* Co in Fm-3m: LDA net moment 1.5 μB per atom [observed: saturation moment per atom 1.7 μB (close-packed cubic)]
* tetragonal potassium hexachlorostannate, -1.5% strain applied along the [001] axis: PET-MAD-S 1.6 (machine-learned potential) volume 28 Å³ per atom [observed: unstrained K2SnCl6 (P4/mnc): volume 27.61 Å³/atom (diffraction)]
* Mg2Zn2S3Se in P3m1: PBEsol volume 22 Å³ per atom
* indium sulfide in No. 166, biaxial ε_∥ = +1.5%, (0001) plane: r²SCAN+rVV10 computed band gap 0.9 eV [observed: unstrained In2S3 (I41/amd): band gap 2.1 eV]
* MnFe2CoNi12 in No. 166: PBEsol density 9.085 g/cm³, mean distance to the nearest neighbour 2.453 Å, lattice constant a 4.934 Å, lattice constant c 24.19 Å, mean distance from the Co site to its 12 nearest neighbours 2.456 Å
* Li4Tl3GaSe8 in No. 160, same cell size and shape as Li4In3GaSe8: PBE computed band gap 0.0 eV
* Pr2CuO4 in I4/mmm, -3% uniaxial strain along [100]: PBEsol volume 13 Å³ per atom [observed: unstrained Pr2CuO4 (I4/mmm): volume 13.69 Å³/atom (diffraction)]
* cesium-I: PW91 density of states within about 0.2 eV of the Fermi level 1.291 states/eV per atom, mean Fermi velocity 5.371 10⁵ m/s, shear modulus (Hill average) 0.62 GPa, Young's modulus (Hill average) 1.68 GPa, elastic constant C11 2.18 GPa, elastic constant C12 1.88 GPa [observed: shear modulus 0.65 GPa (bcc, 298 K), Young's modulus 1.75 GPa (298 K), C11 2.47 GPa (bcc), C12 2.1 GPa (bcc, 298 K)]
* LiAgGeO3 in Pmm2, -0.5% uniaxial strain along [001]: HSE06@PBE computed band gap 1.9 eV
* MgSnN2 in R3m: PET-OMAD-S (machine-learned potential) lowest optical phonon at the zone centre (negative if imaginary) 122.2 cm⁻¹
* Rb2TaNbO6 in No. 225: GW (G0W0 from PBE) computed smallest direct gap 2.489 eV
* AlCo in Pm-3m, on the lattice of TiCo: vdW-DF-cx bulk modulus 118 GPa [observed: unstrained AlCo (CsCl type, Pm-3m): bulk modulus 162 GPa]
* 1T-platinum diselenide in No. 164, -3% [1-100] uniaxial strain, lateral dimensions fixed: PBE+D3(BJ) (remark: without LO-TO splitting) top optical phonon 226 cm⁻¹
* Lu2Mn6Rh3C6 in No. 191: PBE net moment 0.0 μB per atom
* WTaSe4 in P-3m1: rVV10 elastic constant C33 57.94 GPa, elastic constant C44 10.01 GPa
* BaTiO3 in Pm-3m, on the lattice of SrTiO3: PBE (remark: without LO-TO splitting) top optical phonon 496 cm⁻¹ [observed: unstrained BaTiO3 (P4mm): highest zone-centre phonon 519 cm⁻¹ (polycrystal, Raman)]
* Zr3Cl4F2, two-dimensional crystal: PW91 electron affinity 2.9 eV
* NbW3S8, two-dimensional crystal, uniaxially strained by -1.2% along a shortest lattice vector: PBE work function 5.7 eV
* SnPtSe4, two-dimensional crystal, in-plane uniaxial ε = +2.4%, ⊥ shortest lattice translation, other dimensions kept constant: r2SCAN electron affinity 4.7 eV
* yttrium orthoaluminate in No. 148, biaxial ε_∥ = +1.5%, (0001) plane: vdW-DF-cx (remark: doubtful: it includes the strain energy of another functional's geometry) energy relative to the unstrained cell 0.433 meV/atom
* TaNbCN in No. 174, +1% strain applied along the [0001] axis: PBE density of states within about 0.4 eV of the Fermi level 0.359 states/eV per atom, energy relative to the unstrained cell 1.881 meV/atom, uniaxial stress, positive in tension 5.252 GPa
* MgCo7O8 in No. 156, -0.75% strain applied along the [0001] axis: PBE (remark: not the ground state) net moment 1.3 μB per atom
* zinc-blende magnesium telluride: PBE hole mass (harmonic mean over directions) 0.420 m_e
* Ge2SbInSe5 in No. 156: rVV10 (remark: doubtful) hole mass (harmonic mean over directions) 0.336 m_e
* PbCu2O2 in No. 141: LDA (remark: doubtful: it includes the strain energy of another functional's geometry) energy of formation -0.7 eV per atom
* Rb2LiTe3 in No. 63: PBEsol volume 41 Å³ per atom
* Cs6ZnSnS6 in No. 8: PBEsol volume 35 Å³ per atom
* Ru3Cu3Al2 in No. 166: MACE-MPA-0 (machine-learned potential) energy of formation -0.1 eV per atom
* SrCuN in No. 194: PBEsol lowest optical phonon at the zone centre (negative if imaginary) 102.5 cm⁻¹
* CaLi9Co2 in P6/mmm: LDA net moment 0.2 μB per atom
* Sc3Al2N5 in Immm, +0.5% biaxial strain in the (001) plane: PET-OMat-S (machine-learned potential) energy relative to the unstrained cell 0.775 meV/atom, mean in-plane stress, positive in tension 2.377 GPa
* TaReSe4 in No. 187: revTPSS computed band gap 0.0 eV